Calculated properties

IrSn2 (Fm-3m) was studied in SCAN, where its unit-cell edge length a equals 6.318 Å. In the lab, it shows a = 6.34 Å (fluorite, 298 K). alpha-BeH2 (Ibam) was studied in vdW-DF3-opt2, where its average volume per atom equals 7.6 Å³ per atom. Experimentally, it has a volume of 8.09 Å³/atom (diffraction). C15 TaV2 was studied in B3LYP, where its magnetic moment per atom equals 0.10 Bohr magnetons per atom. C14 LaOs2 was studied in r2SCAN+rVV10, where its Os spin moment equals 0.00 Bohr magnetons. danburite (CaSi2B2O8) was studied in r2SCAN+D4, where its average volume per atom equals 10.4 Å³ per atom. As measured, CaSi2B2O8 (Pnma) has a volume of 10.45 Å³/atom (298 K, diffraction). Within HSE06+D3, lead metasilicate (PbSiO3) (P2/c) is found to have a theoretical VBM–CBM gap of 4.21 eV. Within PBEsol, harmonic, on the crystal relaxed again in that, CoTiO3 (R-3) (remark: without LO-TO splitting) is found to have a top zone-centre optical mode of 647 cm⁻¹. When CoTiO3 (R-3) is measured, the highest zone-centre phonon is 695 cm⁻¹ (powder, Raman spectroscopy). Within HSE06, wurtzite-stannite copper cadmium germanium sulfide (Pmn21) (on the r2SCAN structure) is found to have a theoretical VBM–CBM gap of 1.68 eV. In experiments on it, the band gap is 2.05 eV (orthorhombic).